First-principles data

Within r2SCAN, AgPdS$_4$ (P2/c) is found to have a V/N of 20.0 Å3/atom. Within r2SCAN, Sc$_4$PdC$_2$ (Cmcm) is found to have a V/N of 16.2 Å3/atom. Within r2SCAN, Ra$_2$ThO$_4$ (Pbam) is found to have a V/N of 20.5 Å3/atom. Experiment gives NaLa(SO4)2·H2O (P3121) a volume of 12.41 Å³/atom (296 K, diffraction). NaLa(SO4)2·H2O (P3121) was studied in r2SCAN, where its V/N equals 12.5 Å3/atom. Within r2SCAN, Pt$_2$Cu$_3$Au (P4/mmm) is found to have a V/N of 13.8 Å3/atom. YAsO (Imm2) was studied in r2SCAN, where its V/N equals 18.4 Å3/atom. Mn$_2$Te$_3$ (C2/m) was studied in r2SCAN+rVV10, where its V/N equals 26.4 Å3/atom. Within r2SCAN+rVV10, BaBi2As2 (R-3m) is found to have a V/N of 31.6 Å3/atom.